Computed values

Formula & Symmetry & System & Method & Remark & Result & lab value \\
\hline
Ag1 Ga1 Se4 Si1 & #82 & - & r²SCAN+D3(BJ) & - & mean electronic dielectric constant ε$_{∞}$ 6.540; isotropically averaged refractive index n(λ → ∞) 2.557; extraordinary minus ordinary refractive index -0.007 & - \\
Be3 Hg1 Te4 & #215 & +3% equibiaxial strain in (110), other strain components zero & LDA & doubtful & mean electronic dielectric constant ε$_{∞}$ 9.205; isotropically averaged refractive index n(λ → ∞) 3.034 & - \\
BeMg3SeTe2S & Cm & - & PBEsol & - & mean electronic dielectric constant ε$_{∞}$ 5.768; isotropically averaged refractive index n(λ → ∞) 2.402 & - \\
pyrochlore Sc2Si2O7 & Fd-3m & - & r²SCAN & - & mean electronic dielectric constant ε$_{∞}$ 4.112; isotropically averaged refractive index n(λ → ∞) 2.028; extraordinary minus ordinary refractive index 0.000 & Sc2Si2O7 (thortveitite, C2/m): refractive index = 1.809 (single crystal, at 589 nm, greatest principal value) \\
MgWO4 & I41/a & - & LDA & - & mean electronic dielectric constant ε$_{∞}$ 4.523; isotropically averaged refractive index n(λ → ∞) 2.127; extraordinary minus ordinary refractive index 0.035 & MgWO4 (P2/c): refractive index = 2.2027 (at 633 nm, greatest principal value, prism coupler) \\
Cu1 Nb1 O3 & #12 & biaxial ε$_{∥}$ = -1.5%, (100) plane & r²SCAN & doubtful & mean electronic dielectric constant ε$_{∞}$ 5.876; isotropically averaged refractive index n(λ → ∞) 2.424 & - \\
Al1 Be1 In1 Se2 Te2 & #5 & - & r²SCAN & doubtful & mean electronic dielectric constant ε$_{∞}$ 7.007; isotropically averaged refractive index n(λ → ∞) 2.647 & - \\
arsenic trioxide & #159 & pressurized to 5 GPa & r²SCAN+D3(BJ) & - & mean electronic dielectric constant ε$_{∞}$ 4.754; isotropically averaged refractive index n(λ → ∞) 2.180; extraordinary minus ordinary refractive index 0.237 & As2O3 (claudetite) at ambient pressure: refractive index = 1.92 (biaxial crystal); As2O3 (claudetite, P21/c) at ambient pressure: size of the birefringence = 0.14 (greatest minus least index) \\
In2 O9 Y4 & #8 & - & PBEsol & - & mean electronic dielectric constant ε$_{∞}$ 4.800; isotropically averaged refractive index n(λ → ∞) 2.191 & - \\
Ag1 F4 Na1 & #140 & - & r²SCAN & - & mean electronic dielectric constant ε$_{∞}$ 2.680; isotropically averaged refractive index n(λ → ∞) 1.637 & - \\
Ba1 Sn2 Te4 Tl2 & #12 & +1.5% [010] uniaxial strain & r²SCAN & doubtful & mean electronic dielectric constant ε$_{∞}$ 12.19; isotropically averaged refractive index n(λ → ∞) 3.491 & - \\
Ca2 Ge1 O10 Pb1 Zr2 & #1 & - & PBEsol & - & mean electronic dielectric constant ε$_{∞}$ 4.659; isotropically averaged refractive index n(λ → ∞) 2.158 & - \\
Br5 Cl1 In1 Li2 Rb1 & #1 & - & PBEsol & - & mean electronic dielectric constant ε$_{∞}$ 3.038; isotropically averaged refractive index n(λ → ∞) 1.743 & - \\
ordered Al$_{0.75}$Ga$_{0.25}$P$_{0.5}$As$_{0.5}$ & #38 & +1.6% [100] uniaxial strain & LDA & doubtful & mean electronic dielectric constant ε$_{∞}$ 9.851; isotropically averaged refractive index n(λ → ∞) 3.139 & - \\
ordered CsSr$_{0.5}$Ca$_{0.5}$As & #115 & - & SOGGA & doubtful & mean electronic dielectric constant ε$_{∞}$ 6.376; isotropically averaged refractive index n(λ → ∞) 2.525 & - \\
Lu5 O12 W1 Y1 & #1 & - & PBEsol & - & mean electronic dielectric constant ε$_{∞}$ 4.786; isotropically averaged refractive index n(λ → ∞) 2.188 & - \\
Al2 B2 Ga1 N5 & #8 & - & PBEsol & - & mean electronic dielectric constant ε$_{∞}$ 5.139; isotropically averaged refractive index n(λ → ∞) 2.267 & - \\
Ge2 In1 O7 Y1 & #5 & - & PBEsol & - & mean electronic dielectric constant ε$_{∞}$ 3.768; isotropically averaged refractive index n(λ → ∞) 1.941 & - \\
TlInSe2O6F2 & Pm & - & r²SCAN+D3(BJ)-ATM & - & mean electronic dielectric constant ε$_{∞}$ 3.425; isotropically averaged refractive index n(λ → ∞) 1.851 & - \\
Ag1 Ga4 In1 S4 Se4 & #111 & - & PBEsol & doubtful & mean electronic dielectric constant ε$_{∞}$ 7.947; isotropically averaged refractive index n(λ → ∞) 2.819 & - \\
Br4 Cl2 Cs1 Li1 Te1 & #5 & - & r²SCAN & - & mean electronic dielectric constant ε$_{∞}$ 3.201; isotropically averaged refractive index n(λ → ∞) 1.789 & - \\
Ag1 Li1 O4 Sr2 & #123 & - & r²SCAN & doubtful & mean electronic dielectric constant ε$_{∞}$ 4.387; isotropically averaged refractive index n(λ → ∞) 2.095 & - \\
Br5 Cl1 Cs6 & #189 & - & PBEsol & - & mean electronic dielectric constant ε$_{∞}$ 2.649; isotropically averaged refractive index n(λ → ∞) 1.628; extraordinary minus ordinary refractive index 0.028 & - \\
Mg1 O6 Zn5 & #164 & +1% [0001] uniaxial strain & PBEsol & doubtful & mean electronic dielectric constant ε$_{∞}$ 4.996; isotropically averaged refractive index n(λ → ∞) 2.235 & - \\
Al1 Cd1 Sb1 Te1 & #160 & - & PBEsol & doubtful & mean electronic dielectric constant ε$_{∞}$ 10.57; average κ$_{L}$ at 300 K 7.363 W/m-K; lattice thermal conductivity κ$_{⊥}$ (normal to c) at 300 K 7.905 W/m-K; κ$_{L}$,c(300 K) 6.278 W/m-K; average lattice thermal conductivity of the isotopically pure crystal at 300 K 7.497 W/m-K; isotropically averaged refractive index n(λ → ∞) 3.251 & - \\
Cd1 H5 Rb3 & #140 & biaxial ε$_{∥}$ = +1.6%, (001) plane & r²SCAN+D4 & - & mean electronic dielectric constant ε$_{∞}$ 2.877; isotropically averaged refractive index n(λ → ∞) 1.696; extraordinary minus ordinary refractive index 0.021 & - \\
KNaCa2F2Br4 & Amm2 & - & r²SCAN+D4 & - & mean electronic dielectric constant ε$_{∞}$ 2.586; isotropically averaged refractive index n(λ → ∞) 1.608 & - \\
YBiO3 & R3c & - & PBEsol & - & mean electronic dielectric constant ε$_{∞}$ 5.630; isotropically averaged refractive index n(λ → ∞) 2.373; extraordinary minus ordinary refractive index -0.048 & - \\
Hg1 Li1 Rb1 Te2 & #67 & - & r²SCAN & - & mean electronic dielectric constant ε$_{∞}$ 5.106; isotropically averaged refractive index n(λ → ∞) 2.260 & - \\
ordered CuBS$_{0.5}$Te$_{0.5}$Se & #5 & - & r²SCAN+D3(BJ) & - & mean electronic dielectric constant ε$_{∞}$ 9.322; isotropically averaged refractive index n(λ → ∞) 3.053 & - \\
As1 O8 P1 Tl6 & #143 & - & PBEsol & - & mean electronic dielectric constant ε$_{∞}$ 4.744; isotropically averaged refractive index n(λ → ∞) 2.178; extraordinary minus ordinary refractive index 0.055 & - \\
KRb3Sr4Bi3As & I4mm & - & PBEsol & doubtful & mean electronic dielectric constant ε$_{∞}$ 6.931; isotropically averaged refractive index n(λ → ∞) 2.633 & - \\